Calculated properties

* In₂S₂Se (Cc, monoclinic), -1.5% biaxial strain in the (001) plane: GGA-PBEsol E(ε) − E(0) 4.872 meV atom⁻¹, average of the two in-plane principal stresses (tension taken as positive) -2.121 GPa
* SnCs₂Br₃I₃ (R3m, rhombohedral), +2% biaxial strain in the (11-20) plane, other dimensions held: GGA-PBEsol calculated lowest direct band-gap energy E_dir 0.512 eV; vs expt.: unstrained SnCs2Br3I3 (cubic, Fm-3m): band gap 1.43 eV
* Ga₂PSb (P4̄m2, tetragonal), P-4m2 order with 17% unlike pairs: r²SCAN calculated Eg 0.41 eV
* SnNi₃PbS₂ (R3̄m, rhombohedral), -1.2% biaxial strain in the (0001) plane: rSCAN average DOS within approximately ±0.2 eV of the Fermi level 0.507 states/eV per atom
* FeMnSrF₇ (C2, monoclinic): PBE+U volume 14.0 Å³/atom
* ScRbH₄ (I4̄m2, tetragonal): MACE-MPA-0+D3(BJ) (machine-learned potential) (remark: without LO-TO splitting) maximum zone-center phonon frequency (no LO-TO splitting) 1346 cm-1
* TaZrSiN (R3m, rhombohedral), on the lattice of ZrVSiN: DFT-LDA average DOS within approximately ±0.2 eV of the Fermi level 0.500 states/eV per atom, average vF 5.229 10⁵ m/s
* SnZrPb₂O₆ (P4mm, tetragonal), -3.6% uniaxial strain along [001], other dimensions held: GGA-PBEsol me* 0.31 m₀
* MoWSe₄, atomically thin sheet, +1% biaxial strain in its plane: PET-MAD-S 1.6 (machine-learned potential) (remark: without LO-TO splitting) maximum zone-center phonon frequency (no LO-TO splitting) 336 cm-1
* rock-salt AlN, +1.2% shear strain between [001] and [110]: GW (G0W0 from PBE) calculated Eg 5.94 eV; vs expt.: unstrained AlN (P63mc): band gap 6.3 eV (direct)
* TiS₂ (P3̄m1, trigonal), +3% biaxial strain in the (0001) plane: PW91 (remark: doubtful) average DOS within approximately ±0.2 eV of the Fermi level 0.146 states/eV per atom
* Al₃InO₆ (Pm, monoclinic): MACE-MPA-0 (machine-learned potential) volume 11.2 Å³/atom
* Ti₂Pb₂P₃F₃ (Pmmm, orthorhombic): DFT-LDA average DOS within approximately ±0.2 eV of the Fermi level 0.500 states/eV per atom
* Sn₃N₄ (I4̄3d, cubic): MACE-MPA-0 (machine-learned potential) volume 15.5 Å³/atom
* Ru4Pt2NiAl7 (P4mm): MACE-MPA-0 (machine-learned potential) lowest zone-center optical phonon frequency (negative if imaginary) 48.07 cm-1
* BN, atomically thin sheet, -1.5% biaxial strain in its plane: GGA-PBE E(ε) − E(0) 15.14 meV atom⁻¹, average in-plane stress (tensile positive) -5.742 N/m
* GaInSe₂, atomically thin sheet: revPBE (remark: doubtful) ionization potential (IP) 5.87 eV
* SnSi₅C₂Ge₄ (Pm, monoclinic), -0.5% biaxial strain in the (001) plane: WC (remark: doubtful) average DOS within approximately ±0.4 eV of the Fermi level 0.207 states/eV per atom
* zinc-blende CdSe (F4̄3m, cubic): PBEsol+D3(BJ) bulk elastic modulus 59 GPa; vs expt.: CdSe (wurtzite, P63mc): bulk modulus 53 GPa
* orthorhombic perovskite TiBaO₃, +2.4% biaxial strain in the (001) plane, other dimensions held: GGA-PBEsol (remark: without LO-TO splitting) maximum zone-center phonon frequency (no LO-TO splitting) 520 cm-1; vs expt.: unstrained TiBaO3 (Amm2): highest zone-centre phonon 532 cm⁻¹ (Raman scattering)
* AlNaSi (P4/nmm, tetragonal), -0.75% uniaxial strain along [001]: GGA-PBEsol (remark: without LO-TO splitting) maximum zone-center phonon frequency (no LO-TO splitting) 400 cm-1
* Mg₃SSe₂ (Imm2, orthorhombic): GGA-PBE (remark: without LO-TO splitting) maximum zone-center phonon frequency (no LO-TO splitting) 320 cm-1
* PbFe2TiO6 (R3), on the lattice of PbFe2SnO6: PW91 calculated lowest direct band-gap energy E_dir 0.944 eV
* SnZrNb2S8 (P3m1): DFT-LDA average DOS within approximately ±0.4 eV of the Fermi level 0.344 states/eV per atom
* ScGa3Al4N8 (Pm): GGA-PBE me* 0.27 m₀
* AgMg (R3̄m, rhombohedral): EAM (force field) (remark: doubtful: it relaxed to a cell whose proportions differ from the given one's by over 8%) lowest zone-center optical phonon frequency (negative if imaginary) 91.78 cm-1
* TiZrHfSe₆, atomically thin sheet: HSE calculated Eg 0.90 eV
* ZrAl₂PbO₆ (R32, rhombohedral), on the lattice of BaAl2ZrO6: GGA-PBE mean distance to the closest neighbouring atom 2.014 angstrom, ⟨d⟩ from the Pb site to its 12 NNs 2.743 angstrom
* PbSnMgBr₆ (P312, trigonal), at 6 GPa: GGA-PBEsol (remark: without LO-TO splitting) maximum zone-center phonon frequency (no LO-TO splitting) 284 cm-1
* hexagonal WC (P6̄m2, hexagonal), +1% biaxial strain in the (0001) plane: PET-OMat-S (machine-learned potential) volume 10.7 Å³/atom; vs expt.: unstrained WC (P-6m2): volume 10.32 Å³/atom (diffraction)
* MgVAs (Fmm2, orthorhombic): GGA-PBEsol average DOS within approximately ±0.2 eV of the Fermi level 0.985 states/eV per atom, spin polarisation in the vicinity of the Fermi level 17.40 %, largest local magnetic moment (spin contribution) 0.916 Bohr magnetons
* CoPtFe2 (P2/m): MACE-MPA-0 (machine-learned potential) formation energy per atom -0.05 eV per atom